First-principles data

compound & symmetry & case & method & minimum direct G0W0 band gap (HSE06 starting point) [eV] & minimum direct gap minus fundamental gap (G0W0 on HSE06) [eV] & expt. \\
\hline
K2Sn2Se5 & C2/c & - & G₀W₀@HSE06 & 2.29 & 0.12 & - \\
Y2Cl3 & C2/m & - & G₀W₀@HSE06 & 1.79 & 0.13 & optical gap = 1.14 eV (at room temperature, from optical reflectance, on a pressed powder) \\
Cd3Se2S & Cc & - & G₀W₀@HSE06 & 2.18 & 0.00 & - \\
ordered MoTe$_{0.5}$S$_{1.5}$ & P3m1 & start: HSE06 & G₀W₀@HSE06 & 1.11 & 0.47 & - \\